Tl<sub>2</sub>PtI<sub>2</sub>Cl<sub>4</sub> (space group I4/mmm) was studied in r²SCAN+rVV10, where its mean atomic volume equals 29.2 Å^3/atom. Within r²SCAN+U, Cu<sub>4</sub>VSCl<sub>6</sub> (space group F-43m) is found to have a bulk modulus K of 48 GPa. Within DFT (r2SCAN), Ta2NiH (space group I4/mcm) is found to have a net spin moment of 0.00 Bohr magnetons per atom. Within HSE06 under pressure (with r²SCAN's cells and pressures), LiN<sub>3</sub> (lithium azide) (space group R-3m) is found to have a volume deformation potential a<sub>V</sub> of the smallest direct HSE06 gap of 1.95 eV. Within hybrid DFT (HSE06), Bi<sub>4</sub>SnTe<sub>7</sub> (space group P-3m1) is found to have a computed lowest direct bandgap of 0.81 eV. Within r²SCAN+DMFT on the frontier bands at 600 K, BaCrTeO6 (space group Cc) (bands: r2scan, kelvin: 600) is found to have a single-axis instantaneous local moment (frontier-band DMFT) of 2 Bohr magnetons. Within r²SCAN+rVV10, Rb<sub>2</sub>CdI<sub>4</sub> (space group Fd-3m) is found to have a bulk modulus K of 14 GPa. Within DFT (r2SCAN), GdRh3 (space group R-3m) is found to have a modulus of rigidity of 55 GPa and a modulus of elasticity of 149 GPa. TbPdAuGe (space group Pna21) was studied in DFT (PBE) (remark: 4f levels left out), where its computed bandgap equals 0.00 eV. KPdF<sub>4</sub> (space group C2/c) was studied in r²SCAN+rVV10, where its net spin moment equals 0.00 Bohr magnetons per atom. LuPtGe (space group P-62m) was studied in DFT (r2SCAN), where its net spin moment equals 0.00 Bohr magnetons per atom. RbTiCl3 (space group Cmcm) was studied in r²SCAN+U+rVV10, where its mean atomic volume equals 26.2 Å^3/atom. Ti3Ru3Ge2P (space group P-62m) was studied in DFT (r2SCAN), where its mass density equals 7.96 g/cm³, its cohesive energy of the solid equals 5.72 eV atom⁻¹ and its total DOS at the Fermi energy equals 0.709 per eV per atom. Cd<sub>2</sub>Zn<sub>2</sub>TlAs<sub>3</sub> (space group P6<sub>3</sub>/mmc) was studied in r²SCAN+rVV10, where its mean atomic volume equals 24.0 Å^3/atom. Ni<sub>3</sub>Hg<sub>2</sub>S<sub>2</sub> (space group I2<sub>1</sub>3) was studied in DFT (r2SCAN), where its mean atomic volume equals 16.6 Å^3/atom. Within DFT (r2SCAN), TiCoBe<sub>2</sub> (space group F-43m) (nonmagnetic calculation) is found to have a formation enthalpy of -0.16 eV atom⁻¹. Within hybrid DFT (HSE06), Cs<sub>2</sub>Li<sub>2</sub>Hg<sub>3</sub>S<sub>5</sub> (space group Cm) is found to have a computed lowest direct bandgap of 1.84 eV. Within hybrid DFT (HSE06), LaCuOSe (lanthanum copper oxyselenide) (space group P4/nmm) is found to have a computed bandgap of 2.72 eV. As measured, LaCuOSe (P4/nmm) has a band gap of 2.8 eV (direct). Li<sub>3</sub>GdSb<sub>2</sub> (space group P-3m1) was studied in DFT (PBE), where its computed lowest direct bandgap equals 0.39 eV. KMnCl<sub>3</sub> (potassium manganese trichloride) (space group Pnma) (double counting: following, kelvin: 600) was studied in PBEsol+DMFT at 600 K, paramagnetic, where its paramagnetic DFT+DMFT gap equals 5.3 eV, its maximum persistent local magnetic moment along one axis in the paramagnetic state (DMFT) equals 4.9 Bohr magnetons and its largest instantaneous local magnetic moment along one axis from DMFT equals 4.88 Bohr magnetons. Ni<sub>9</sub>O<sub>10</sub> (space group C2/m) was studied in r²SCAN+U, where its mean atomic volume equals 9.4 Å^3/atom. Within r²SCAN+rVV10, PuOF2 (space group Cmc21) is found to have a mass density of 10.51 g/cm³ and a cohesive energy of the solid of 5.85 eV atom⁻¹. Within DFT (PBE), half-Heusler TaIrSn is found to have a net spin moment of 0.00 Bohr magnetons per atom. Within DFT (PBE), Zr2WO7 (space group P-1) is found to have a mean atomic volume of 12.9 Å^3/atom. MgTa<sub>2</sub>O<sub>6</sub> (magnesium ditantalate) (space group Cmmm) was studied in DFT (r2SCAN), where its mean atomic volume equals 11.5 Å^3/atom. Experimentally, MgTa2O6 (P42/mnm) has a volume of 11.38 Å³/atom (diffraction). Within DFT (r2SCAN), iron triantimonide skutterudite is found to have a mean atomic volume of 24.3 Å^3/atom. Within hybrid DFT (HSE06), RbCu<sub>2</sub>P (space group R-3m) is found to have a computed lowest direct bandgap of 2.39 eV, a mass density of 3.68 g/cm³ and an energy above the lowest-energy combination of other phases of -5 meV per atom. ZrTiN2Cl2 (space group P21/m) was studied in r²SCAN+rVV10, where its mass density equals 3.62 g/cm³, its energy above the lowest-energy combination of other phases equals 44 meV per atom and its cohesive energy of the solid equals 5.84 eV atom⁻¹. Within r²SCANh, B19 MgCd is found to have a mass density of 5.43 g/cm³. Cs<sub>3</sub>FeWO<sub>5</sub> (space group Cmc2<sub>1</sub>) was studied in r²SCAN+U, where its net spin moment equals 0.00 Bohr magnetons per atom. Th<sub>2</sub>MgC<sub>2</sub>Cl<sub>2</sub> (space group R-3m) was studied in r²SCAN+rVV10, where its mass density equals 6.48 g/cm³, its energy above the lowest-energy combination of other phases equals 176 meV per atom and its cohesive energy of the solid equals 5.75 eV atom⁻¹. Within HSEsol, chalcopyrite copper indium ditelluride is found to have a computed lowest direct bandgap of 1.05 eV, a computed band gap with SOC of 0.80 eV, a mass density of 6.12 g/cm³ and an energy above the lowest-energy combination of other phases of -66 meV per atom. In the lab, CuInTe2 (I-42d) shows a band gap of 1.06 eV, a band gap of 0.95 eV (chalcopyrite, 298 K) and a density of 6.02 g/cm³ (298 K).